Calculated properties

Calculations on IrSe2 (iridium diselenide) in Pnma with DFT-r2SCAN yield a b-axis hole effective mass of 0.78 m_0, a hole effective mass along the a axis of 1.4 m_0 and a hole effective mass along c of 3.1 m_0.

Calculations on La2Co2SiC in Immm with DFT-r2SCAN yield a DOS at the Fermi level of 0.56 per eV per atom.

With DFT-r2SCAN, we obtain for Pd5P in C2/m an average interband contribution to Im(ε) in the 800–2500 nm range of 38.

With DFT-r2SCAN, we obtain for Ba8In8O19 in Cm a bulk elastic modulus of 96 GPa.

With DFT-HSE06, we obtain for Na5CoF8 in Cmmm a theoretical minimum direct energy gap of 4.13 eV.

Calculations on PrCoGa in Pnma with DFT-r2SCAN yield an elastic tensor component C44 of 44.6 GPa, an elastic tensor component C55 of 46.7 GPa and an elastic tensor component C66 of 46.5 GPa.

Calculations on SrNi2Ga9 in P6/mmm with DFT-r2SCAN yield an interband contribution to ε_2 at 3 eV of 15 and an interband contribution to ε_2 at 5 eV of 6.9.

With DFT-r2SCAN, we obtain for Au2SbP2 in C2/m a ΔH_f of -0.14 eV atom⁻¹.

With DFT-r2SCAN, we obtain for Y4Al4O11 in P1 a mean net atomic charge of Y from Bader analysis of 2.16 e, a mean net atomic charge of Al from Bader analysis of 2.31 e and a mean net atomic charge of O from Bader analysis of -1.62 e.

Calculations on Sb3TeI7 in P3m1 with r²SCAN+rVV10 yield a ΔH_f of -0.33 eV atom⁻¹.

Calculations on Hg2Ge2As3P in C2 with r²SCAN+rVV10 yield an elastic tensor component C11 of 108 GPa, an elastic tensor component C12 of 51.6 GPa, an elastic tensor component C13 of 37.2 GPa, an elastic tensor component C22 of 98.1 GPa, an elastic tensor component C23 of 52.8 GPa and an elastic tensor component C33 of 112 GPa.

With DFT-r2SCAN, we obtain for Li2Sr2Ge3 in Cmcm an average interband contribution to Im(ε) in the 800–2500 nm range of 13.

With DFT-HSE06, we obtain for PbFCl-type neodymium oxychloride (remark: 4f levels left out) a theoretical E_g of 6.06 eV. In experiments on NdOCl (P4/nmm), the band gap is 4.57 eV (nanostructure).

With r²SCAN+rVV10, we obtain for RbLiU2Se4 in Cmcm a magnetization of 0.31 T.

With DFT-r2SCAN, we obtain for orthorhombic dicalcium silicide a shear modulus G of 24.2 GPa, an E-modulus of 60.1 GPa, a Poisson's ratio of 0.24, a density ρ of 2.18 g cm⁻³, a bulk modulus (K) of 38.2 GPa and a universal anisotropy of 0.29. Experimentally, Ca2Si (Pnma) has a density of 2.17 g/cm³ (PbCl2 type).

Calculations on LaAu3In4 in P4/mmm with DFT-r2SCAN yield an interband contribution to ε_2 at 3 eV of 14 and an interband contribution to ε_2 at 5 eV of 4.8.